- Ti5Co2 (C2/c): r2SCAN V/N 15.3 Å³/atom
- TiHf2NbO8 (titanium hafnium niobium oxide) (No. 21): LDA density of states N(E) averaged over approximately EF ± 0.4 eV 0.541 states/eV per atom, electron spin polarization in an energy window around EF 27.68 %, maximum atom-resolved spin moment 0.367 μ_B
- Tl2GeClBr3 (No. 71): r2SCAN V/N 33.1 Å³/atom
- Pt3Ni3Zn2 (Pmmm): r2SCAN magnetization M 0.32 μ_B/atom
- TiVCSi (No. 164), uniaxial ε_[0001] = -2.4%, ε⊥ = 0: r2SCAN density of states N(E) averaged over approximately EF ± 0.2 eV 0.424 states/eV per atom, energy difference ΔE with respect to the unstrained lattice 8.118 meV/atom, stress along the uniaxial loading direction (positive for tension) -9.456 GPa
- Tl4CdHgS4 (thallium cadmium mercury sulfide) (No. 10): PBEsol bulk elastic modulus 20 GPa
- C14H18Br2At2N2 (P-1): r2SCAN ρ 2.614 g/cm^3, mean nearest-neighbour distance 1.297 Å, lattice parameter c 8.797 Å
- Cu5AgP (P4/mmm): PBEsol optical reflectivity at a wavelength of 589 nm 64.51 %, index of refraction at 589 nm 1.990, extinction coefficient κ (λ = 589 nm) 3.673, index of refraction at 193 nm 1.207, extinction coefficient κ (λ = 193 nm) 1.643
- Fe-Ni-Au compound FeNi2Au (No. 166), (0001) biaxial strain, ε = +1.5%: EAM (force field) energy difference ΔE with respect to the unstrained lattice 3.583 meV/atom, average in-plane stress (σxx + σyy)/2 (tensile > 0) 2.843 GPa
- TiTaO4 (titanium tantalum oxide) (No. 119), (001) biaxial strain, ε = +1.6%: r2SCAN density of states N(E) averaged over approximately EF ± 0.2 eV 0.339 states/eV per atom, electron spin polarization in an energy window around EF 78.91 %, maximum atom-resolved spin moment 0.675 μ_B, energy difference ΔE with respect to the unstrained lattice 6.046 meV/atom, average in-plane stress (σxx + σyy)/2 (tensile > 0) 5.061 GPa
- HfNi4S4 (I-42m): BLYP density of states N(E) averaged over approximately EF ± 0.2 eV 0.858 states/eV per atom
- tetragonal YOCl (P4/nmm): HSE06 computed lowest direct bandgap 6.404 eV
- MgCeNi2P2 (P-3m1): SevenNet-l3i5 (machine-learned potential) Hill shear modulus 46.48 GPa, modulus of elasticity (Hill average) 124.8 GPa, elastic stiffness constant C11 237.9 GPa, elastic stiffness constant C12 114.3 GPa, elastic stiffness constant C13 107.3 GPa, elastic stiffness constant C33 130.0 GPa
- potassium cobalt trifluoride (No. 123), uniaxial [001] strain of +1.5%: PBEsol V/N 13.1 Å³/atom; vs experimental value: unstrained KCoF3 (Pm-3m): volume = 13.49 Å³/atom (diffraction)
- strontium metaniobate (No. 162), -2.4% (0001) biaxial strain, out-of-plane dimension fixed: SevenNet-0 (machine-learned potential) energy difference ΔE with respect to the unstrained lattice 15.81 meV/atom, average in-plane stress (σxx + σyy)/2 (tensile > 0) -7.375 GPa
- Co-Ag-Sn compound CoAgSn6 (No. 148): LDA V/N 23.0 Å³/atom
- In-Hf-Rh compound In3HfRh8 (No. 156): BEEF-vdW computed electronic band gap 0.00 eV
- Cu-Mg-Sn compound Cu4MgSn (No. 12): r2SCAN V/N 14.4 Å³/atom
- Pt2NiAl3 (I-42d): LDA (remark: doubtful: it includes the strain energy of another functional's geometry) energy per atom referenced to the P-4m2 atomic arrangement 6.991 meV/atom
- BaAl2ZrO6 (barium aluminum zirconium oxide) (No. 123): HSE06@PBE computed lowest direct bandgap 4.058 eV
- Co-Pt compound Co3Pt2 (No. 164), (0001) biaxial strain, ε = -1.5%: PBEsol V/N 12.4 Å³/atom
- La3Co7Pd2 (R-3m), on the lattice of La3Ir7Pd2: HSE06 (remark: doubtful: the cell isn't fully relaxed) computed electronic band gap 0.00 eV
- Cd3SSe2 (No. 156): r2SCAN hole effective mass (harmonic mean over directions) 0.334 m_e
- Fr2TeCl6 (Fm-3m), +1.6% biaxial strain in the (110) plane: PBEsol 50th-percentile optical transition energy 6.503 eV, energy difference ΔE with respect to the unstrained lattice 0.773 meV/atom, average in-plane stress (σxx + σyy)/2 (tensile > 0) 0.297 GPa
- Nb7Ge (niobium germanide) (No. 139), uniaxial [110] strain of -1.5%: r2SCAN computed electronic band gap 0.00 eV
- Pb4Cd2Te5Se (No. 12), (001) biaxial strain, ε = -1%: r2SCAN energy difference ΔE with respect to the unstrained lattice 1.290 meV/atom, average in-plane stress (σxx + σyy)/2 (tensile > 0) -0.655 GPa
- SrGeTe2 (No. 123), fixed CaGeTe2 cell: LDA (remark: doubtful) hole effective mass (harmonic mean over directions) 0.127 m_e
- Ag2HgZrS2Te2 (No. 5): PBEsol ΔEf -0.39 eV per atom
- SnWO5 (C2), +3% uniaxial strain along [010], other dimensions held: LDA (remark: doubtful) hole effective mass (harmonic mean over directions) 3.210 m_e
- Y2Bi4O9 (yttrium bismuth oxide) (No. 12): MACE-MPA-0 (machine-learned potential) bulk elastic modulus 85 GPa
- Mg2BiSbO6 (R-3): r2SCAN ΔEf -2.07 eV per atom
- MgGa2Se3Te (No. 1), P1 chemical order, 42% hetero-pairs: HSE06 ρ 4.569 g/cm^3, mean nearest-neighbour distance 2.474 Å, a-axis length 6.923 Å, b-axis length 6.942 Å, lattice parameter c 8.318 Å